Sn3Ge2 (space group Imma)
functional: DFT-r2SCAN
cell volume per atom: 30.2 Å³ per atom

chalcopyrite AlAgSe2
functional: PET-OMat-S (machine-learned potential)
cell volume per atom: 25.3 Å³ per atom
experiment: volume 23.83 Å³/atom (diffraction)

orthorhombic FeMnMo2V4 (space group No. 25)
functional: PET-OMat-S (machine-learned potential)
cell volume per atom: 13.2 Å³ per atom

monoclinic V2Cu6S4Te3Se (space group No. 8)
functional: PET-MAD-S 1.6 (machine-learned potential)
cell volume per atom: 22.1 Å³ per atom